Simulation summary

* cubic AlSb, +1% [111] uniaxial strain, lateral dimensions fixed: PBE+D3(BJ) calculated direct band gap 1.417 eV [experimental value: unstrained AlSb (F-43m): smallest direct gap 2.27 eV (300 K)]
* zinc-blende GaAs: bond-order (force field) average volume per atom 22.7 A^3/atom [experimental value: volume 22.59 Å³/atom (diffraction)]
* orthorhombic La$_{3}$VO$_{7}$ (Cmcm): PBE+U average volume per atom 14.4 A^3/atom
* rock-salt HfN (Fm$\bar{3}$m): LAK average volume per atom 11.7 A^3/atom [experimental value: volume 11.53 Å³/atom (diffraction)]